Calculated properties

Measurements on CsSnCl3 (P21/c) find an optical gap of 3.33 eV (at room temperature, by UV-visible absorption spectroscopy, on a powder). When monoclinic CsSnCl3 is calculated with HSE06, the computed smallest direct gap is 3.61 eV, the computed band-gap energy (incl. SOC) is 3.55 eV and the computed lowest direct bandgap including spin-orbit interaction is 3.55 eV.
When Ge1 Si1 Ti1 (space group Cmcm) is calculated with r2SCAN, the 3d-projected local density of states at the Fermi level per eV per titanium atom is 0.51, the 4s-projected local density of states at the Fermi level per eV per germanium atom is 0.004, the 4p-projected local density of states at the Fermi level per eV per germanium atom is 0.057 and the 3p-projected local density of states at the Fermi level per eV per silicon atom is 0.074.
When Pt1 Ti1 Zn1 (space group Cmcm) is calculated with r2SCAN, the unscreened free-electron (Drude) plasma energy is 3.32 eV, the minimum unscreened plasma energy over polarizations is 3.18 eV, the ħω of the lowest plasmon is 13.40 eV, the solar energy absorption of an opaque layer is 44 %, the luminous transmittance of a 10 nm thick film is 23 % and the spectral extent of optical hyperbolicity is 0.00 eV.
When FrUCl6 (space group R-3m) is calculated with r2SCAN+U, the max. atomic-sphere spin moment ms is 1.11 Bohr magnetons.
When Hf2 Ni1 Si2 (space group C2/m) is calculated with r2SCAN, the absorption cross section per particle volume (C_abs/V) for a small sphere immersed in water, 400 to 700 nm is 13 μm²/μm³ and the absorption cross section per particle volume (C_abs/V) for a small sphere immersed in water, 700 to 1350 nm is 5.3 μm²/μm³.
We ran r2SCAN on Bi3 Pd8 Te1 (space group Cm) and found that its 4d-projected local density of states at the Fermi level per eV per palladium atom is 0.36, its 6s-projected local density of states at the Fermi level per eV per bismuth atom is 0.049, its 6p-projected local density of states at the Fermi level per eV per bismuth atom is 0.60, its 5s-projected local density of states at the Fermi level per eV per tellurium atom is 0.065 and its 5p-projected local density of states at the Fermi level per eV per tellurium atom is 0.49.
We ran r2SCAN on SmMn6Sn6 (space group P6/mmm) and found that its Sm spin moment magnitude (with SOC, without 4f moments) is 0.23 Bohr magnetons, its Mn spin moment magnitude (with SOC, without 4f moments) is 3.77 Bohr magnetons and its total spin moment without the 4f contribution (with SOC) is 20.96 μB per formula unit.
We ran r2SCAN on ScZrSe3 (space group P-6c2) and found that its elastic shear modulus is 36.0 GPa, its E-modulus is 85.7 GPa, its ν is 0.19, its ρ is 5.08 g/cm^3, its B is 45.1 GPa and its universal elastic anisotropy index is 0.43.
We ran r2SCAN on F6 Ge1 In1 Tl1 (space group P3m1) and found that its average electron effective mass is 0.56 m0.
We ran r2SCAN on Mn1 Ni3 Se6 (space group R3) and found that its Bader volume averaged over Ni sites is 10.9 Å³, its Bader volume averaged over Mn sites is 10.7 Å³ and its Bader volume averaged over Se sites is 23.1 Å³.
When La6ScMg5 (space group Cmmm) is calculated with r2SCAN, the principal EFG component Vzz at the Sc site is 0.37 ×10²¹ V/m², the EFG asymmetry (Sc) is 0.24, the absolute value of the nuclear quadrupole coupling constant of scandium is 1.96 MHz and the position of the highest-frequency peak in the scandium NQR spectrum is 0.417 MHz.
We ran r2SCAN+rVV10 on CH4EuNaO7P2 (space group P2_1/c) and found that its principal EFG component Vzz at the Na site is 0.81 ×10²¹ V/m², its EFG asymmetry (Na) is 0.64, its absolute value of the nuclear quadrupole coupling constant of sodium is 2.04 MHz, its position of the highest-frequency peak in the sodium NQR spectrum is 1.09 MHz, its principal EFG component Vzz at the C site is 0.145 ×10²¹ V/m² and its EFG asymmetry (C) is 0.57.